compound	space group	case	functional	remark	result	lab value
Sm4GaSbS9	Aea2	-	BLYP	4f levels left out	calculated least direct gap 2.12 eV	optical gap 2.23 eV (orthorhombic)
MoSi2-type Hf2Cu	I4/mmm	-	DFT (r2SCAN)	-	volume 18.4 Å³ per atom	volume 18.64 Å³/atom (diffraction)
dhcp La	-	-	SCAN	-	spin moment of La 0.00 μB	-
BaIn2O4	P21/c	on the r2SCAN structure	DD-RSH-CAM with spin-orbit coupling	-	calculated least direct gap 3.75 eV	band gap 2.8 eV (monoclinic, powder, diffuse reflectance)